DFT results

A (11-26) slab of Sc5Zr2Ta3Os10 (R3m, no. 160) was studied in r²SCAN, where its surface energy equals 2.99 J/m2.
Within r²SCAN, Li2WO4·H2O (Cc, no. 9) is found to have a volume of 12.3 Å³/atom.
Within HSE06, Lu3Al3V2O12 (Ia-3d, no. 230) is found to have a calculated least direct gap of 3.19 eV and a calculated band gap with spin-orbit coupling of 3.19 eV.
Within r²SCAN, a neutral V_{O} center in tetragonal Y2Ge2O7 (O-rich) is found to have a defect formation energy of 3.81 eV.
Within G0W0@r²SCAN, HgCd2Se2S (Cmc21, no. 36) is found to have a calculated band gap by G0W0 of 1.28 eV.
Within r²SCAN, a (111) slab of Co2AlSi3 (Pn-3m, no. 224) (no spin) is found to have a work function of 4.91 eV.
Within HSE06, Li11CuMo6O24 (P1, no. 1) is found to have a calculated band gap of 4.24 eV.
Within r²SCANh, Ca23InPaW7O48 (P-1, no. 2) is found to have an energy of formation of -3.05 eV/atom.
Within r²SCAN, Zn2SCl2 (I-4m2, no. 119) is found to have a density of 3.37 g/cm³ and an energy above competing phases of 4 meV/atom.
Within r²SCAN, Mn11Ge8 (Pnma, no. 62) is found to have a largest atomic moment of 3.58 μB, a magnetisation of 1.42 T, a size of the spin polarisation at Fermi level of 11 % and a lead of parallel spins over the best other order of 17 meV per magnetic atom. When it is measured, the saturation moment per atom is 0.029 μB (Mn11Cr8 type, ferromagnetic state above 150 K).
Ti13Ir4Pd15N6 (Pm-3m, no. 221) was studied in GGA-PBEsol, where its shear modulus equals 111 GPa and its Young's modulus equals 287 GPa.
Within GGA-PBEsol, AgAsSe2 (P-1) is found to have a net moment of 0.00 μB/atom.
Within r²SCAN, against HSE06's band edges, a F_{i} center in BeGaAlO4 (R-3, no. 148) is found to have a defect's deepest level, from the nearer band edge of 2.15 eV and a defect's acceptor level, above the valence-band top of 2.15 eV.
SiTeS (P21/c, no. 14) was studied in HSE06+D3, where its calculated least direct gap equals 2.60 eV, its calculated band gap with spin-orbit coupling equals 2.47 eV, its density equals 3.84 g/cm³ and its energy above competing phases equals 36 meV/atom.
Within r²SCAN, ZnTa2O6 (Pbcn) is found to have a volume of 11.4 Å³/atom. Experiment gives it a volume of 11.32 Å³/atom (diffraction).
Within r²SCAN+rVV10, a (001) slab of RbLi2Bi2SbSe3S3 (C2/m, no. 12) is found to have a semilocal ionisation energy of 2.10 eV and a semilocal electron affinity of 0.67 eV.